YCsSe$_2$ (P6$_3$/mmc, No. 194) was studied in HSE06, where its calculated band gap equals 2.70 eV.

Within HSE06, RbNaZnTe2 (C2/c) is found to have a calculated band gap of 2.72 eV.

zinc molybdate (ZnMoO$_4$) (P2/c, No. 13) was studied in HSE06, where its calculated band gap equals 3.56 eV. In experiments on ZnMoO4 (P2/c), the optical gap is 3.17 eV (at an unstated temperature, by optical absorption, on a powder of microcrystals).

CsGdMnS3 (Cmcm) was studied in HSE06, where its calculated band gap equals 3.09 eV.

Within r2SCAN+rVV10, Au$_2$La$_3$As$_4$ (C2/m, No. 12) is found to have a calculated band gap of 0.00 eV.

Within r2SCAN, GdPdH4 (Cmcm) is found to have a calculated band gap of 0.00 eV.

GaRb$_3$F$_6$ (P2$_1$/c, No. 14) was studied in HSE06, where its calculated band gap equals 8.24 eV.

PuCa$_2$TlCl$_8$ (P2/m, No. 10) was studied in r2SCAN+rVV10, where its calculated band gap equals 0.99 eV.

Within HSE06, ZnInON (Pmc21) is found to have a calculated band gap of 1.10 eV.

Within HSE06, ZrSeS (P63mc) is found to have a calculated band gap of 1.40 eV. In the lab, ZrSeS (alloy, P-3m1) shows a band gap of 1.32 eV (optical absorption).

Within r2SCAN+rVV10, Pb$_4$O$_2$SCl$_2$ (C2/m, No. 12) is found to have a calculated band gap of 1.98 eV.

Within HSE06, Zn$_2$Ba$_2$P$_3$ (C2/m, No. 12) is found to have a calculated band gap of 0.60 eV.